Computed values

formula & symmetry & case & method & remark & result & expt. \\
\hline
LaVO4 & P21/c & - & HSE06 & - & calculated E$_{gap}$ 5.27 eV & band gap = 3.5 eV (monoclinic monazite, powder) \\
TiPt2Cd & I4/mmm & (112) surface & RPBE & on (112), next to Pt and Ti & RPBE energy of H$_2$ fragments coadsorbed on neighboring sites 0.03 eV & - \\
orthorhombic Ni$_8$Cu$_3$Ga$_4$Ge$_4$ & Amm2 & - & r²SCAN & - & K$_0$ 156 GPa & - \\
monoclinic SrMgCdP$_2$ & P2$_1$/c & - & HSE06 with spin-orbit coupling & - & calculated E$_{gap}$ 1.90 eV & - \\
rhombohedral LaGe$_{30}$MoTe$_{32}$ & R3m & - & r2SCAN+rVV10 & - & E$_f$ -0.06 eV/atom & - \\
tetragonal K$_4$Zn$_3$H$_2$F$_8$ & I4/mmm & - & r²SCAN & - & ρ 3.48 g/cm3; E$_{hull}$ (compound itself excluded from the hull) 70 meV per atom; atomization energy per atom 3.45 eV/atom & - \\
monoclinic SnGeCl$_2$F$_4$ & Cm & - & optB86b-vdW & - & E$_f$ -1.98 eV/atom & - \\
tetragonal Nd$_4$As$_3$Se & I4/mmm & - & r2SCAN+rVV10 & - & ρ 6.79 g/cm3; E$_{hull}$ (compound itself excluded from the hull) 2 meV per atom; density of states at the Fermi level 0.22 per eV per atom & - \\
KAgSc2V4O14 & Pc & - & HSE06 & - & atomic volume 16.5 Å³/atom & - \\
NiAu8 & I4/mmm & - & revTPSS & - & E$_f$ 0.04 eV/atom & - \\
rhombohedral SrCaU$_2$O$_8$ & R$\bar{3}$m & - & r²SCAN & - & ρ 7.65 g/cm3; E$_{hull}$ (compound itself excluded from the hull) 5 meV per atom; atomization energy per atom 6.59 eV/atom & - \\
tetragonal Sr$_2$CuGaO$_3$S & P4/nmm & - & HSE06 & - & calculated E$_{gap}$ 2.06 eV & band gap = 2.43 eV (powder, diffuse reflectance) \\
cubic Ba$_3$Bi$_4$O$_{12}$ & Im$\bar{3}$m & - & r²SCAN & - & atomic volume 16.5 Å³/atom & - \\
rhombohedral Y$_3$Al$_4$Si$_5$ & R$\bar{3}$m & - & r²SCAN & - & K$_0$ 79 GPa & - \\
cubic CoIrZnAl & F$\bar{4}$3m & - & r²SCAN & - & calculated E$_{gap}$ 0.00 eV & - \\
monoclinic KAc$_3$GeTe$_3$ & P2$_1$/m & - & r2SCAN+rVV10 & - & shear modulus μ 24 GPa; Young's modulus (Y) 59 GPa & - \\
GaBAs2 & Pna21 & - & r²SCAN & - & shear modulus μ 78 GPa; Young's modulus (Y) 185 GPa & - \\
NiZn2 & P-3m1 & - & r²SCAN & - & ρ 8.56 g/cm3; E$_{hull}$ (compound itself excluded from the hull) 71 meV per atom; atomization energy per atom 2.68 eV/atom; density of states at the Fermi level 0.35 per eV per atom & - \\
monoclinic TiWO$_5$ (010) surface & Cc & - & r²SCAN & - & surface formation energy 0.53 J/m² & - \\
monoclinic CaScAl$_3$O$_7$ & Cc & - & a search for surface states (r2SCAN) & a learned potential puts a cut that couldn't be used 0.14 J/m² lower & calculated intrusion of empty surface bands into the bulk gap 0.60 eV; calculated extension of filled surface states into the gap from the valence band edge 1.37 eV; calculated part of the energy gap E$_g$ taken up by surface states 1.98 eV & - \\
tetragonal Cu$_2$MgTiTe$_4$ & P$\bar{4}$2m & - & HSE06 with spin-orbit coupling & - & calculated E$_{gap}$ 1.70 eV & - \\
rhombohedral ZnBe$_2$N$_2$ & R$\bar{3}$m & - & r²SCAN & - & K$_0$ 171 GPa & - \\
monoclinic CuMg(OH)$_4$ & P2$_1$/c & - & r2SCAN+U+rVV10 & - & calculated minimum direct band gap 2.59 eV & - \\
tetragonal PrZr$_2$Ir$_2$ & I4/mmm & - & r²SCAN & - & surface energy for the energetically favored orientation and termination 0.92 J/m²; work function ϕ of the energetically favoured termination of the easiest-to-form crystal face 2.67 eV; Ir fraction of the lowest-energy surface in top view 39 % & - \\
Ca9ReO9 & P4/mmm & - & r²SCAN & - & maximum local moment m$_{max}$ 0.48 μ_B; spontaneous magnetization 0.00 T; magnitude of the spin polarisation P at the Fermi energy 0.00 %; FM stabilisation energy against the most favourable competing order -26 meV per magnetic atom & - \\
rhombohedral Au$_4$AlO$_2$ & R$\bar{3}$m & - & RPBE & on (0001) & zero-charge potential calculated with the RPBE functional 0.23 V; electrochemical double layer capacitance per unit area at the RPBE level 14.6 μF/cm² & - \\
monoclinic NaY$_{14}$Ga$_3$S$_{12}$ & Cm & - & r²SCAN & - & net magnetization 0.00 Bohr magnetons per atom & - \\
tetragonal Cu$_2$BeZrTe$_4$ & P$\bar{4}$2m & - & HSE06 & - & net magnetization 0.00 Bohr magnetons per atom & - \\
monoclinic Na$_4$Mg$_4$RhBi$_3$ (001) surface & C2/m & - & r²SCAN & - & r2SCAN molecular adsorption energy of CH$_4$ -0.10 eV & - \\
tetragonal Ba$_6$Zn$_6$ZrS$_{14}$ (110) surface & I4/mcm & - & r²SCAN & - & surface formation energy 0.57 J/m² & - \\
In2IBr & Amm2 & - & r2SCAN+rVV10 & - & ρ 5.35 g/cm3; E$_{hull}$ (compound itself excluded from the hull) 13 meV per atom; atomization energy per atom 2.66 eV/atom & - \\
orthorhombic ErGa & Cmcm & - & r²SCAN & 4f moments left out & net magnetization 0.11 Bohr magnetons per atom & - \\